Simulation summary

r2SCAN+rVV10 run on CsRbCdSnTe₄ (space group I222, No. 23) finished: calculated band gap Eg = 1.1 eV
HSE06 run on Cs₂KBiF₆ (space group Fm-3m, No. 225) finished: calculated band gap Eg = 6.3 eV
r2SCAN+D3 run on CdSiTe₃ (space group P-31m, No. 162) finished: calculated band gap Eg = 0.0 eV
HSE06 run on Cu₂WO₄ (space group P-1, No. 2) finished: calculated band gap Eg = 2.4 eV [experiment: Cu2WO4 (P1): band gap 1.97 eV (powder, diffuse reflectance)]
r²SCAN run on LiAg2Zn (space group Fm-3m) finished: calculated band gap Eg = 0.0 eV
DD-r2SCANH run on aluminum nitride (AlN) finished: calculated band gap Eg = 6.7 eV [experiment: band gap 6.3 eV (direct)]
DD-RSH-CAM with spin-orbit coupling run on Na₂LaSbS₄ (space group C2, No. 5) finished: calculated band gap Eg = 2.2 eV
DD-r2SCANH with spin-orbit coupling run on scheelite-type barium molybdate finished: calculated band gap Eg = 7.0 eV [experiment: optical gap 4.5 eV (scheelite, powder, ball-milled 5 h at 500 rpm, crystallite size 24 nm, UV-Vis absorption)]
HSE06 run on ThAl₄C₄ (space group I4/m, No. 87) finished: calculated band gap Eg = 0.4 eV
rev-vdW-DF2 run on Ca₃La₃Bi₂Te₄ (space group P-3m1, No. 164) finished: calculated band gap Eg = 0.0 eV
r2SCAN+rVV10 run on Hf₃OS₅ (space group Cm, No. 8) finished: calculated band gap Eg = 1.5 eV
HSE06 run on LaB3O6 (space group Cc) finished: calculated band gap Eg = 7.2 eV